* Zn3S2Te (space group R3m): PET-OMAD-S (machine-learned potential) cell volume per atom 22 Å^3/atom
* AgCuLiCsBr4 (space group C2, monoclinic): BLYP cell volume per atom 35 Å^3/atom
* KHBr2 (space group R-3m): WC cell volume per atom 36 Å^3/atom
* GaHf2C (space group P63/mmc, hexagonal): r2SCAN+SOC cell volume per atom 16 Å^3/atom
* WRu2Ni (space group P4/mmm), -2% uniaxial strain along [001]: optB86b-vdW cell volume per atom 13 Å^3/atom
* CdPbSSe (space group P3m1): PET-OMat-S (machine-learned potential) cell volume per atom 32 Å^3/atom
* PtAu2 (space group Immm, orthorhombic): PBEsol cell volume per atom 16 Å^3/atom
* SnSr4S5 (space group I4/mmm, tetragonal): r²SCAN cell volume per atom 27 Å^3/atom
* ZnO (space group R3m, rhombohedral), +3% uniaxial strain along [0001]: r²SCAN cell volume per atom 12 Å^3/atom; vs lab value: unstrained ZnO (P63mc): volume = 11.90 Å³/atom (293 K, diffraction)
* HfZnN2 (space group I41/amd, tetragonal): PBEsol cell volume per atom 11 Å^3/atom
* ordered Cu2HgSi0.5Ge0.5S4 (space group Pm, monoclinic), -0.5% uniaxial strain along [100]: r²SCAN cell volume per atom 20 Å^3/atom
* ZrPbO3 (space group P21/m, monoclinic), at 4 GPa: PET-OMat-S (machine-learned potential) cell volume per atom 14 Å^3/atom; vs lab value: ZrPbO3 (Pbam) at ambient pressure: volume = 14.27 Å³/atom (100 K, diffraction)